Calculated properties

C11b Ti2Pd | r2SCAN | formation energy per atom -0.45 eV per atom
Ce4B2N5 (No. 12) | PBE | formation energy per atom -1.38 eV per atom
tetragonal BiOBr (P4/nmm) | r2SCAN+rVV10 | D_calc 8.08 g/cc | signed distance to the hull of all other phases (positive above) -90 meV atom⁻¹ | cohesive energy of the solid 3.59 eV per atom [experiment: density 8.082 g/cm³ (tetragonal, 288 K)]
ordered CNBr0.5Cl0.5 (No. 59) | r2SCAN+D4 | D_calc 2.21 g/cc | signed distance to the hull of all other phases (positive above) 492 meV atom⁻¹
Co2TaWO8 (No. 3) | derived from a Pourbaix diagram (r2SCAN+U, with tabulated energies of ions and oxides) | max. ΔG_pbx per Co atom (pH 0, 1.23 to 1.8 V) 0.95 eV
TmAuAl4Ge2 (No. 166) | r2SCAN | atomic volume 19.4 Å³ per atom
potassium fluoborate (No. 82) | PBE | calculated Eg^dir 7.84 eV
CuBS2 (No. 33) | r2SCANh | calculated Eg^dir 3.30 eV | D_calc 4.07 g/cc | signed distance to the hull of all other phases (positive above) -43 meV atom⁻¹ [experiment: CuBS2 (I-42d): optical gap 3.61 eV (at an unstated temperature, by diffuse reflectance, on a powder)]
MgPd2Sb (Fm-3m) | r2SCAN | D_calc 8.72 g/cc | cohesive energy of the solid 3.71 eV per atom | DOS(EF) 0.30 per eV per atom
Cs2V5O13 (No. 107) | r2SCAN+U | atomic volume 17.9 Å³ per atom
fct CoPt | PBE | maximum atomic magnetic moment μ_max 1.95 μ_B | saturation magnetisation μ_0M_s 0.99 T | spin polarization ratio at the Fermi energy (absolute value) 61 % | magnetic energy difference ΔE = E_other − EFM (lowest-energy other order) 26 meV per magnetic atom [experiment: ordered moment 1.7 μB (for Co, on a powder), net moment 1.2 μB/atom]
NaOH·2H2O (Cm) | r2SCAN+rVV10 | formation energy per atom -1.20 eV per atom
LiCaAs (No. 189) | the RPA on formation and cohesion (on PBEsol's orbitals) | formation energy E_f at the RPA level -1.16 eV per atom | RPA cohesive energy 3.09 eV per atom
Cs2VF5 (No. 123) | r2SCAN+U | maximum atomic magnetic moment μ_max 1.52 μ_B | saturation magnetisation μ_0M_s 0.00 T | magnetic energy difference ΔE = E_other − EFM (lowest-energy other order) -10 meV per magnetic atom
Mn2VO5 (No. 15) | r2SCAN+U | maximum atomic magnetic moment μ_max 3.41 μ_B | saturation magnetisation μ_0M_s 1.26 T | spin polarization ratio at the Fermi energy (absolute value) 100 % | magnetic energy difference ΔE = E_other − EFM (lowest-energy other order) 12.8 meV per magnetic atom
CeB2C2 (No. 127) | r2SCAN | maximum atomic magnetic moment μ_max 0.80 μ_B | saturation magnetisation μ_0M_s 0.00 T | spin polarization ratio at the Fermi energy (absolute value) 0.0 % [experiment: ordered moment 1.5 μB (for Ce, 4.7 K, neutron powder diffraction)]